Computed values

compound; space group; case; functional; E_vac − E_CBM [eV]; experiment
Ge2Si5; C2/m; (100) surface, 15.7 Å film, hydrogen-capped; HISS; 3.47; -
LaAuO; P4/nmm; (101) face, d_slab = 3.5 Å; r²SCAN+D3(BJ)-ATM; 2.38; -
rock salt tin monoselenide; Fm-3m; (110) face, d_slab = 12.6 Å; revTPSS; 3.98; SnSe (orthorhombic (GeS-type, Pnma)): electron affinity 4.03 eV ((100) face, photoemission plus optical absorption)
SrGeTeO6; P312; (11-20) face, d_slab = 5.1 Å; GGA-PBEsol; 4.16; -
In4GaAs5; I-4m2; (100) face, d_slab = 4.2 Å; LDA; 3.98; -
dithallium tritelluride (Tl2Te3); C2/c; (010) face, d_slab = 6.5 Å; HSE; 3.66; -
CdInSbS; R3m; (11-20) surface, 8.8 Å film; PBEsol+D3(BJ); 3.76; -
phosphonium bromide (PH4Br); P4/nmm; atomically thin sheet, 3 layers thick; HSE06+D3; 3.22; -
KTaN2; I-42d; (110) face, d_slab = 8.2 Å; HSE; 2.19; -
Hg2Zn3S2Te3; Imm2; (010) face, d_slab = 6.4 Å; MS0; 4.17; -
RbY2TlS4; P-6m2; (11-20) face, d_slab = 4.0 Å; HSE; 2.16; -
Ag2PdSnF8; P-1; (110) face, d_slab = 7.5 Å; HSE; 4.85; -
Cs5HF4; I4/m; (110) surface, 20.1 Å film; GGA-PBEsol; 0.63; -
cerium disulfide (CeS2); P4/nmm; (100) face, d_slab = 4.0 Å; r²SCAN+SOC; 5.76; -
Sr2AlGeP; P21/m; (010) face, d_slab = 12.7 Å; HISS; 2.76; -
CsHO; Pnma; (100) face, d_slab = 6.6 Å; r²SCAN+rVV10; 0.51; -